First-principles data

Compound  Space group  Case  Functional  Remark  Result  experimental value
Hf2FePtSb2  I-42d  +1.2% biaxial strain in the (001) plane  DFT (r2SCAN)  -  mean atomic volume 20.2 Å^3/atom  -
Na<sub>6</sub>CrFeSi<sub>2</sub>C<sub>2</sub>O<sub>14</sub>  Pm  sheared by +0.75% between the [010] and [100] axes  hybrid DFT (HSE06)  not the ground state  calculated E<sub>g</sub> 3.67 eV  -
C<sub>18</sub>H<sub>14</sub>O<sub>2</sub>Se<sub>2</sub>  P-1  at p = 1 GPa  r2SCAN+D3(BJ)  -  lattice constant a 3.735 angstrom; b-axis lattice constant 9.882 angstrom; length of lattice vector c 10.48 angstrom; ρ 1.958 g/cm³; mean distance to the closest neighbouring atom 1.173 angstrom; distance from selenium to the closest atom in its first coordination shell 1.866 angstrom  -
C<sub>10</sub>H<sub>6</sub>B<sub>2</sub>F<sub>4</sub>N<sub>4</sub>  C2/m  -  r2SCAN+D3(BJ)  -  electron effective mass m* 3.49 m0  -
Pt3Ni4  C2/m  -  DFT (r2SCAN)  -  ρ 15.19 g/cm³; mean distance to the closest neighbouring atom 2.557 angstrom; lattice constant a 8.130 angstrom; b-axis lattice constant 3.764 angstrom; length of lattice vector c 5.941 angstrom; conventional unit cell angle β 99.56 degrees  -
ScVFe<sub>2</sub>C  P4/mmm  -  DFT-PBEsol  doubtful  electronic density of states near the Fermi level (within about 0.2 eV) 1.310 states/eV per atom  -
Sc<sub>4</sub>AsSe<sub>3</sub>  Cmmm  -  hybrid DFT (HSE06)  -  calculated E<sub>g</sub> 0.00 eV  -
BaLuCuAlO<sub>5</sub>  P4mm  lattice fixed to that of BaLuCuFeO<sub>5</sub>  PBEsol+SOC  -  electronic density of states near the Fermi level (within about 0.2 eV) 0.090 states/eV per atom  -
Li<sub>2</sub>Al<sub>2</sub>SeTe<sub>3</sub>  C2  -  SG4  -  heat of formation -0.69 eV per atom  -
CdF2  Pnma  +3% biaxial strain in the (010) plane, other dimensions held  DFT (r2SCAN)  -  calculated minimum direct band gap 3.503 eV  unstrained CdF2 (Fm-3m): smallest direct gap = 8.4 eV
Ti<sub>3</sub>Si<sub>4</sub>C<sub>7</sub>  R3m  at p = 4.5 GPa  DFT-PBEsol  -  median optical excitation energy 3.677 eV  -
Ti<sub>6</sub>RuTeSe  P-6  -  DFT (LDA)  doubtful: it includes the strain energy of another functional's geometry  heat of formation -0.59 eV per atom  -
La<sub>2</sub>IrO<sub>5</sub>  I4/m  at p = 5 GPa  DFT (r2SCAN)  -  relative volume variation -3.331 %  -
Ca<sub>3</sub>Ag<sub>2</sub>Ga  P4/mmm  -  hybrid DFT (HSE06)  -  mean atomic volume 25.9 Å^3/atom  -
Cd<sub>5</sub>Se<sub>3</sub>Te<sub>2</sub>  R-3m  -  DFT (r2SCAN)  -  ρ 6.971 g/cm³; mean distance to the closest neighbouring atom 2.901 angstrom; lattice constant a 4.131 angstrom; length of lattice vector c 50.98 angstrom; average Cd-site bond length (6 nearest neighbors) 2.930 angstrom  -
Li<sub>4</sub>IrAuIn<sub>2</sub>  P-6m2  -  mBEEF  -  mean atomic volume 17.5 Å^3/atom  -
Ga<sub>5</sub>N<sub>2</sub>P<sub>3</sub>  R3m  -  PET-OMat-S (machine-learned potential)  -  G<sub>H</sub> 53.80 GPa; isotropic Young's modulus in the Voigt–Reuss–Hill (VRH) scheme 134.8 GPa; stiffness matrix element C11 158.2 GPa; stiffness matrix element C12 53.32 GPa; stiffness matrix element C13 47.29 GPa; stiffness matrix element C33 212.5 GPa  -
MgHgZn<sub>2</sub>Te<sub>4</sub>  Ama2  -  DFT (r2SCAN)  -  heat of formation -0.58 eV per atom  -
Zr<sub>2</sub>Ag  I4/mmm  -  DFT (r2SCAN)  -  mean atomic volume 21.3 Å^3/atom  volume = 21.08 Å³/atom (diffraction)
ZnPbO<sub>3</sub>  R32  -  SevenNet-l3i5 (machine-learned potential)  -  bulk modulus K 126 GPa  -
Cs2MnCl4  I4/mmm  -  DFT (LDA)  not the ground state  magnetic moment 0.71 μB/atom  -
CdSnBi2  Fm-3m  at 3 GPa  MS-PBEl  -  electronic density of states near the Fermi level (within about 0.2 eV) 0.551 states/eV per atom; average v<sub>F</sub> 9.151 10⁵ m/s  -
Au<sub>3</sub>Cd<sub>4</sub>  I4/mmm  -  MS-B86bl  -  electronic density of states near the Fermi level (within about 0.2 eV) 0.307 states/eV per atom  -
BaLa<sub>2</sub>MnS<sub>5</sub>  I4/mcm  alternating spin-up and spin-down (101) planes  DFT (r2SCAN)  -  highest spin moment of any atom 4.180 Bohr magnetons; energy relative to the FM-initialized state -25.20 meV per Mn atom  BaLa2MnS5 (I4/mcm): ordered moment = 4.21 μB (for Mn, 7 K, powder neutron diffraction)
Ca3MgZn2N2As2  Pm  on the lattice of Ca3CdZn2N2As2  DFT-PBEsol  -  strong-absorption edge at α = 10 × 10⁴ cm⁻¹ 2.020 eV; optical reflectance for 589 nm light 38.65 %; optical constant n at 589 nm 4.196; Im(ñ) at 589 nm 0.600; optical constant n at 193 nm 1.450; Im(ñ) at 193 nm 1.857  -
Fe<sub>7</sub>Al  I4/mmm  (001) biaxial strain, ε = +3.6%  hybrid DFT (HSE06)  -  calculated E<sub>g</sub> 0.00 eV  -
PtSn<sub>3</sub>S<sub>6</sub>Se<sub>2</sub>  C2  -  DFT-PBEsol  -  heat of formation -0.42 eV per atom  -
Mg<sub>7</sub>CuO<sub>8</sub>  R-3m  at p = 5 GPa  DFT (r2SCAN)  -  lattice constant a 2.943 angstrom; length of lattice vector c 57.62 angstrom; ρ 4.168 g/cm³; mean distance to the closest neighbouring atom 2.076 angstrom; distance from oxygen to the closest atom in its first coordination shell 2.058 angstrom; longest center-to-vertex distance in the O coordination polyhedron 2.107 angstrom  -
LaCoPb  P4/nmm  -  TM  doubtful  heat of formation -0.27 eV per atom  -
CBr3F3Si  C2/m  -  Hartree-Fock  -  calculated E<sub>g</sub> 13.14 eV  -
C<sub>6</sub>H<sub>4</sub>BrNO  P2<sub>1</sub>  -  HSE06+D3  -  calculated minimum direct band gap 2.560 eV  -
La<sub>2</sub>YIn<sub>3</sub>S<sub>6</sub>  C2/m  (010) biaxial strain, ε = +1.5%  DFT-PBEsol  -  mean atomic volume 27.1 Å^3/atom  -